DFT results

When He at an interstitial site (He_i) in Nb6AsSeS6 [Pm] is calculated with DFT (r2SCAN), the binding energy of one added He atom is -0.02 eV, the volume that one added He atom takes up is 0.5 Å³ and the change of the cell's net moment with one He atom added is 0.00 μB.
When PdAg4Au7 [P-3m1] is calculated with DFT (r2SCAN), the density is 15.44 g/cm³, the energy above competing phases is 40 meV/atom, the cohesive energy is 3.34 eV/atom and the states at Fermi level is 0.27 per eV per atom.
We ran DFT (r2SCAN) on SrTiO3 [Ima2] and found that its net moment is 0.00 μB per atom.
We ran DFT (r2SCAN) on ScHf6Pt7Ge7 [R3] and found that its net moment is 0.00 μB per atom.
Experimentally, SiC (P63mc) has a band gap of 3.3 eV (4H, indirect). We ran GW (G0W0@r2SCAN) on 4H-SiC and found that its computed band gap is 3.47 eV.
When Ti7Pd11In2 [P4/mmm] is calculated with DFT (r2SCAN), the density is 9.03 g/cm³, the energy above competing phases is 29 meV/atom, the cohesive energy is 4.72 eV/atom and the states at Fermi level is 0.54 per eV per atom.
We ran DFT (r2SCAN) on He at an interstitial site (He_i) in Ti2Pt3AuAl14 [P4mm] and found that its change of the cell's net moment with one He atom added is 0.00 μB.
When a (11-23)-oriented Tl3BiSe3 surface [R3m] is calculated with DFT (r2SCAN), the surface energy is 0.17 J/m².
We ran r2SCANh on Cu16GeB16Se15S16 [P1] and found that its energy of formation is -0.32 eV per atom.
When ordered Pb13Te0.5Se13.5 [I4/mmm] is calculated with DFT (r2SCAN), the density is 7.96 g/cm³, the energy above competing phases is 23 meV/atom and the cohesive energy is 3.29 eV/atom.
When Ca7CuZn8O16 [P21] is calculated with r2SCANh, the energy of formation is -2.23 eV per atom.
When KZn4P3 [Cmcm] is calculated with DFT (r2SCAN), the bulk modulus is 65 GPa.
We ran DFT (r2SCAN) on BiAlO3 [Pcca] (remark: with spin-orbit coupling) and found that its energy above competing phases is 51 meV/atom.
When HfMnHg4 [P4/nmm] is calculated with DFT (r2SCAN), the density is 12.95 g/cm³, the cohesive energy is 1.90 eV/atom and the states at Fermi level is 0.529 per eV per atom.
We ran r2SCAN+rVV10 on a (1 1 0)-oriented CdGa2Al2SiSb6 surface [I-42d] and found that its ionization potential is 4.88 eV.
When a (1 0 0) slab of beta-NbO(PO4) [P21/c] is calculated with DFT (r2SCAN) (remark: perhaps lowered by a distortion), the surface energy is 1.03 J/m².
We ran r2SCAN+rVV10 on K3Sc4Te8 [P63/mmc] and found that its net moment is 0.00 μB per atom.
When a (1 1 -1)-oriented Ge2V2O7 surface [C2/c] is calculated with r2SCAN+U, the surface energy is 0.73 J/m².
We ran DFT (r2SCAN) on a (2 0 -1)-oriented Ca3V2O8 surface [C2/m] and found that its surface energy is 0.70 J/m².
When α-PtO2 [P-3m1] is calculated with the RPA on parting layers (on PBEsol's orbitals, with r2SCAN+rVV10's spacing and relaxation), the exfoliation energy by the RPA is 26.2 meV/Å².
We ran DFT (r2SCAN) on Ta7Nb12N20 [R-3m] and found that its net moment is 0.00 μB per atom.
Experiment gives GaSe (P-6m2) a formation enthalpy of -159 kJ/mol (298 K). When β-GaSe is calculated with vdW-DF-cx, the energy of formation is -0.55 eV per atom.
When CsRbS [Pnma] is calculated with rev-vdW-DF2, the net moment is 0.00 μB per atom.
We ran DFT (r2SCAN) on D019 MoRh3 [P63/mmc] and found that its density is 12.00 g/cm³, its energy above competing phases is -45 meV/atom, its cohesive energy is 5.75 eV/atom and its states at Fermi level is 0.84 per eV per atom.